hybrid DFT (HSE06) gives HfZrSe4 [P-3m1] (-1% biaxial strain in the (0001) plane) a calculated band-gap energy of 0.67 eV. hybrid DFT (HSE06) gives the zinc nickel oxide Zn₂NiO₃ [P3̄m1] (-3% biaxial strain in the (0001) plane) a calculated band-gap energy of 2.92 eV. DFT (r2SCAN) gives RbGeI3 [Pm-3m] (at 0.5 GPa) a calculated band-gap energy of 0.47 eV. PBEsol0 gives the barium titanium oxide BaTiO₃ [C222₁] (+1.5% uniaxial strain along [001], other dimensions held) a calculated band-gap energy of 4.44 eV. In the lab, unstrained BaTiO3 (P4mm) shows a band gap of 3.2 eV.